First-principles data

r²SCANh gives orthorhombic YNiGe3 (Cmmm, #65) an energy of formation of -0.6 eV per atom. B3LYP predicts that spinel cadmium chromium sulfide (Fd-3m, #227) has an energy of formation of -1.0 eV per atom. LAK predicts that orthorhombic IrGe (Pnma, #62) has an energy of formation of -0.3 eV per atom. In the lab, it shows a formation enthalpy of -66.21 kJ/mol, or -0.3431 eV/atom (direct synthesis calorimetry). LDA gives orthorhombic CsDyCdSe3 (Cmcm, #63) an energy of formation of -1.4 eV per atom. SCAN predicts that hexagonal Sc5Ge3 (P63/mcm, #193) has an energy of formation of -0.9 eV per atom. PBE gives cubic silver antimonate (Fd-3m, #227) an energy of formation of -0.9 eV per atom. MACE-MPA-0 (a learned potential that was trained on PBE), at its own relaxed structure and not DFT's gives hexagonal sodium peroxide (P-62m, #189) an energy of formation of -1.0 eV per atom. Experimentally, it has a formation enthalpy of -510.9 kJ/mol (298 K). rev-vdW-DF2 predicts that chalcopyrite silver aluminum sulfide (I-42d, #122) has an energy of formation of -0.8 eV per atom. rVV10 gives hematite (ferric oxide) an energy of formation of -1.4 eV per atom. As measured, Fe2O3 (R-3c) has a formation enthalpy of -196.5 kcal/mol (α, 298 K). LDA predicts that xenotime yttrium phosphate has an energy of formation of -3.4 eV per atom. vdW-DF-cx predicts that Cr3C2 (Pnma) has an energy of formation of -0.2 eV per atom. Measurements on it find a formation enthalpy of -87.8 kJ/mol (orthorhombic, 298 K). revPBE+D3 predicts that palladosilicide (palladium silicide) has an energy of formation of -0.8 eV per atom. In experiments on Pd2Si (P-62m), the formation enthalpy is -240 kJ/mol (298 K). revTPSS predicts that T′-Nd2CuO4 (I4/mmm) has an energy of formation of -2.6 eV per atom. r2SCAN predicts that monoclinic potassium tungstate (C2/m, #12) has an energy of formation of -2.4 eV per atom. When it is measured, the formation enthalpy is -1581 kJ/mol. B3LYP gives orthorhombic Ba2SmInSe5 (Cmc21, #36) an energy of formation of -1.9 eV per atom. r²SCAN0 predicts that BaY2ZnO5 (Pnma) has an energy of formation of -3.2 eV per atom. HSEsol gives orthorhombic Cs2HgSe2 (Pbam, #55) an energy of formation of -1.0 eV per atom. vdW-DF-cx predicts that rock salt europium selenide (Fm-3m, #225) has an energy of formation of -2.1 eV per atom. In the lab, EuSe (Fm-3m) shows a formation enthalpy of -450.4 kJ/mol (298 K). PBE+D3 gives rock salt potassium bromide an energy of formation of -1.8 eV per atom. When it is measured, the formation enthalpy is -394 kJ/mol (298 K). HSEsol predicts that orthorhombic SmBiW2O9 (Pnma, #62) has an energy of formation of -2.4 eV per atom. r²SCAN+rVV10, corrected for spin-orbit coupling gives L21 Ni2ZrSn an energy of formation of -0.5 eV per atom. optB86b-vdW predicts that Ba3InS4Cl (I4/mcm) has an energy of formation of -1.9 eV per atom. r2SCAN predicts that monoclinic phosphorus pentaselenide (P21/c, #14) has an energy of formation of 0.0 eV per atom. revTPSS gives calomel (mercurous chloride) an energy of formation of -0.5 eV per atom. In the lab, it shows a formation enthalpy of -63.32 kcal/mol for Hg2Cl2 (298.15 K). LDA predicts that rhombohedral cadmium chloride (R-3m, #166) has an energy of formation of -1.3 eV per atom. Experiment gives it a formation enthalpy of -389 kJ/mol (298 K). revPBE+D3 gives C15 NbCr2 (Fd-3m, #227) an energy of formation of 0.0 eV per atom. In experiments on it, the formation enthalpy is -5 kcal/mol (298 K). rev-vdW-DF2 predicts that orthorhombic K4Nb2S11 (Pca21, #29) has an energy of formation of -1.0 eV per atom. r²SCAN+D4 gives tolbachite (copper(II) chloride) (C2/m, #12) an energy of formation of -0.8 eV per atom. Measurements on CuCl2 (C2/m) find a formation enthalpy of -220.1 kJ/mol (298 K). MS2 predicts that B2 ScIr (Pm-3m, #221) has an energy of formation of -1.0 eV per atom. Experimentally, it has a formation enthalpy of -180 kJ/mol (give or take 0.031, by direct synthesis calorimetry). r²SCAN+D4 predicts that tetragonal Mn3Ta2O8 (I41/a, #88) has an energy of formation of -2.6 eV per atom. r2SCAN predicts that half-Heusler TiCoSn has an energy of formation of -0.3 eV per atom. vdW-DF2 predicts that YVO4 (I41/amd) has an energy of formation of -3.4 eV per atom.